gold trichloride (AuCl₃) (P2₁/c), +1% biaxial strain in the (001) plane; rev-vdW-DF2; average volume per atom 26.1 Å^3/atom; vs experiment: unstrained AuCl3 (P21/c): volume = 26.81 Å³/atom (diffraction)
Ti4CrS4 (I4/m), on the lattice of V4CrS4; GGA-PBEsol; mean density of states in a window of roughly ±0.2 eV centred on E_F 0.401 states/eV per atom
hexagonal SnNi₃, -2% uniaxial strain along [0001]; PBEsol+DMFT; largest paramagnetic-state d-shell local moment at long times 0.084 Bohr magnetons; largest instantaneous d-shell magnetic moment 0.983 Bohr magnetons; quasiparticle mass renormalization 1.500
TlNiSe (C2/m); PBEsol+DMFT; calculated band gap 0.00 eV
NiCoGe₂Si₂ (R3m); vdW-DF2; mean density of states in a window of roughly ±0.2 eV centred on E_F 0.252 states/eV per atom
PdMnSeS₃ (Cm), +1.6% uniaxial strain along [010], other dimensions held; DFT-LDA; net spin moment 0.45 Bohr magnetons per atom
Ni₂Au₇ (P3̄1m); DFT-LDA (remark: doubtful: the average over energy may be far from the value at the Fermi level itself, and can even change the other way); mean density of states in a window of roughly ±0.2 eV centred on E_F 0.613 states/eV per atom
palmierite-type Mo₂PbK₂O₈, on the lattice of Tl2PbMo2O8; OFR2 (remark: doubtful); electron effective mass 1.61 m₀
ZrTaSn₂O₆ (R3m); WC; mean density of states in a window of roughly ±0.2 eV centred on E_F 0.496 states/eV per atom
GaAu (P2₁/m), on the lattice of AuAl; GGA-PBEsol; Debye temperature Θ_D from the average sound velocity 226.3 K
C₄H₄I₂ (P1̄); DD-RSH-CAM; calculated lowest direct bandgap 5.104 eV
CuPt₇ (Fm3̄m); r2SCAN meta-GGA; lattice parameter a 7.812 Å; ρ 19.91 g cm⁻³; ⟨d_NN⟩ 2.762 Å; smallest first-neighbour distance of platinum 2.762 Å; longest Pt–neighbour distance in the first coordination sphere 2.762 Å; vs experiment: a = 7.789 Å (kitagohaite, Ca7Ge type, powder XRD), density = 19.958 g/cm³ (kitagohaite, Ca7Ge type, calculated from X-ray cell)
Bi₆In₃SbAs₂ (C2/m); PET-MAD-S 1.6 (machine-learned potential); formation energy per atom 0.10 eV per atom
lanthanum hafnium oxide (La₂Hf₂O₇) (C2/m); GGA-PBEsol; average volume per atom 17.7 Å^3/atom
RuPu (Pm3̄m), +2.4% uniaxial strain along [110]; PET-OMat-S (machine-learned potential); average volume per atom 19.3 Å^3/atom; vs experiment: unstrained RuPu (Pm-3m): volume = 19.03 Å³/atom (diffraction)
Cu₃SF₈ (C222); GGA-PBEsol; highest spin moment of any atom 0.336 Bohr magnetons